Calculations on a 2D form of WPt2O6 with PBEsol yield a density of states N(E) averaged over approximately EF ± 0.2 eV of 0.835 states/eV per atom.
Calculations on NbTi3C4 (Pmmm, No. 47) ((001) biaxial strain, ε = +2.4%) with PBE (remark: doubtful: the k-mesh, or the interpolation on it, may be too coarse) yield a density of states N(E) averaged over approximately EF ± 0.2 eV of 0.258 states/eV per atom.
With WC, we obtain for rhombohedral Sb (ε = +1% along [11-20], all other strain components zero) (remark: doubtful) a density of states N(E) averaged over approximately EF ± 0.2 eV of 0.079 states/eV per atom.
With r2SCAN, we obtain for CeMo2CSi2 (P4/mmm, No. 123) (remark: doubtful) a density of states N(E) averaged over approximately EF ± 0.2 eV of 0.725 states/eV per atom.
Calculations on ε-Ag3Sn (Pmmn) (+1.6% biaxial strain in the (001) plane, other dimensions held) with PBEsol (remark: doubtful: the k-mesh, or the interpolation on it, may be too coarse) yield a density of states N(E) averaged over approximately EF ± 0.2 eV of 0.258 states/eV per atom.
Calculations on TlBi (R-3m) with revTPSS yield a density of states N(E) averaged over approximately EF ± 0.2 eV of 0.596 states/eV per atom.
With r2SCAN, we obtain for Au2In (P6_3/mmc, No. 194) (at 15 GPa) a density of states N(E) averaged over approximately EF ± 0.2 eV of 0.201 states/eV per atom.
With PBEsol, we obtain for La3Ni2B2N3 (I4/mmm, No. 139) a density of states N(E) averaged over approximately EF ± 0.2 eV of 0.374 states/eV per atom.
Calculations on CoPtPd2Si4 (Pm, No. 6) (+3% strain applied along the [010] axis) with r2SCAN yield a density of states N(E) averaged over approximately EF ± 0.2 eV of 0.239 states/eV per atom.
With PBEsol, we obtain for NbMo (Pm-3m, No. 221) a density of states N(E) averaged over approximately EF ± 0.2 eV of 0.601 states/eV per atom and a mean Fermi speed of 8.237 10⁵ m/s.
Calculations on Pd4Al3Sn (R3, No. 146) (at the lattice parameters of Pd4Al3Ge) with r2SCAN yield a density of states N(E) averaged over approximately EF ± 0.2 eV of 0.189 states/eV per atom.
Calculations on face-centered cubic Co with LDA yield a density of states N(E) averaged over approximately EF ± 0.2 eV of 1.224 states/eV per atom, a mean Fermi speed of 3.555 10⁵ m/s, a spin polarization near EF of -72.76 % and a maximum local spin moment of 1.642 μB. When Co (cubic close-packed (fcc), nanocrystalline, Fm-3m) is measured, the ordered moment is 1.8 μB (film, 21.6 nm, for Co, 300 K, SQUID magnetometry).
Calculations on Ir2RhNiAl4 (P4mm, No. 99) ((001) biaxial strain, ε = +2.25%) with PBE yield a density of states N(E) averaged over approximately EF ± 0.2 eV of 0.328 states/eV per atom, an energy relative to the unstrained structure of 7.374 meV/atom and an average in-plane stress (tensile positive) of 5.010 GPa.
Calculations on Ni (I4/mmm, No. 139) with r2SCAN+rVV10 yield a density of states N(E) averaged over approximately EF ± 0.2 eV of 1.043 states/eV per atom, a mean Fermi speed of 4.143 10⁵ m/s, a spin polarization near EF of -72.33 % and a maximum local spin moment of 0.689 μB. As measured, Ni (Fm-3m) has an ordered moment of 0.6 μB (for Ni, reduced to saturation at 0 K).
With PBE, we obtain for antiperovskite La3AlN (Pm-3m) (at 1 GPa) a density of states N(E) averaged over approximately EF ± 0.2 eV of 0.529 states/eV per atom.
With PBEsol, we obtain for PtSi (Pm-3m, No. 221) a density of states N(E) averaged over approximately EF ± 0.2 eV of 0.327 states/eV per atom, a mean Fermi speed of 9.724 10⁵ m/s and a total-energy difference E − E_Pnma of 446.4 meV/atom.
Calculations on Ba2TiNbO6 (P4/mmm, No. 123) (at 5 GPa) with AM05 yield a density of states N(E) averaged over approximately EF ± 0.2 eV of 0.190 states/eV per atom.
With PBEsol, we obtain for Ba2FeVO6 (Pmm2, No. 25) a density of states N(E) averaged over approximately EF ± 0.2 eV of 0.268 states/eV per atom, a spin polarization near EF of -39.76 % and a maximum local spin moment of 2.911 μB.
With PBE, we obtain for Pt2Si3 (P6_3/mmc, No. 194) a density of states N(E) averaged over approximately EF ± 0.2 eV of 0.309 states/eV per atom.
Calculations on BaCaRu2O6 (Amm2) with revTPSS yield a density of states N(E) averaged over approximately EF ± 0.2 eV of 0.344 states/eV per atom, a spin polarization near EF of -28.94 % and a maximum local spin moment of 1.308 μB.
Calculations on Ni2CuSn (F-43m, No. 216) (at 6 GPa) with PBEsol+SOC yield a density of states N(E) averaged over approximately EF ± 0.2 eV of 0.535 states/eV per atom and a mean Fermi speed of 6.322 10⁵ m/s.
With PBEsol, we obtain for InCuAu2Sn2 (Immm, No. 71) a density of states N(E) averaged over approximately EF ± 0.2 eV of 0.373 states/eV per atom.
Calculations on Ni2NF (R3m, No. 160) with PBE+U yield a density of states N(E) averaged over approximately EF ± 0.2 eV of 0.424 states/eV per atom, a mean Fermi speed of 3.053 10⁵ m/s, a spin polarization near EF of -54.38 % and a maximum local spin moment of 1.596 μB.
With rSCAN, we obtain for Pt6GeSi2 (P-6, No. 174) a density of states N(E) averaged over approximately EF ± 0.2 eV of 0.190 states/eV per atom.
With PBE, we obtain for TaWO5 (Amm2, No. 38) ((100) biaxial strain, ε = +4.5%) a density of states N(E) averaged over approximately EF ± 0.2 eV of 0.360 states/eV per atom.
Calculations on InGaAs2 (Pmmn, No. 59) with PBEsol yield a density of states N(E) averaged over approximately EF ± 0.2 eV of 0.554 states/eV per atom.
With WC, we obtain for WGeSi (Cmcm, No. 63) (remark: doubtful) a density of states N(E) averaged over approximately EF ± 0.2 eV of 0.153 states/eV per atom.
Calculations on InPbS (R-3m, No. 166) with r2SCAN yield a density of states N(E) averaged over approximately EF ± 0.2 eV of 0.555 states/eV per atom.
Calculations on BaCrSb2 (I4/mmm) with PBE yield a density of states N(E) averaged over approximately EF ± 0.2 eV of 0.764 states/eV per atom and a maximum local spin moment of 3.283 μB.
Calculations on HfZrSi2 (P2_1/m, No. 11) ((001)-plane biaxial strain: +1%, cell clamped out of plane) with PBE yield a density of states N(E) averaged over approximately EF ± 0.2 eV of 0.245 states/eV per atom, an energy relative to the unstrained structure of 3.532 meV/atom and an average in-plane stress (tensile positive) of 3.355 GPa.
Calculations on MnZn (Pm-3m) (-1% biaxial strain in the (110) plane) with PBE yield a density of states N(E) averaged over approximately EF ± 0.2 eV of 0.494 states/eV per atom, a mean Fermi speed of 2.894 10⁵ m/s, a spin polarization near EF of -56.95 % and a maximum local spin moment of 2.705 μB. In the lab, unstrained Mn0.50Zn0.50 (alloy, β1, CsCl type, Pm-3m) shows an ordered moment of 3.4 μB (for Mn, canted, total Mn moment, neutron diffraction).
With PBE, we obtain for MoPtNi (Imm2, No. 44) (-1% strain applied along the [001] axis) a density of states N(E) averaged over approximately EF ± 0.2 eV of 0.678 states/eV per atom and a mean Fermi speed of 4.284 10⁵ m/s.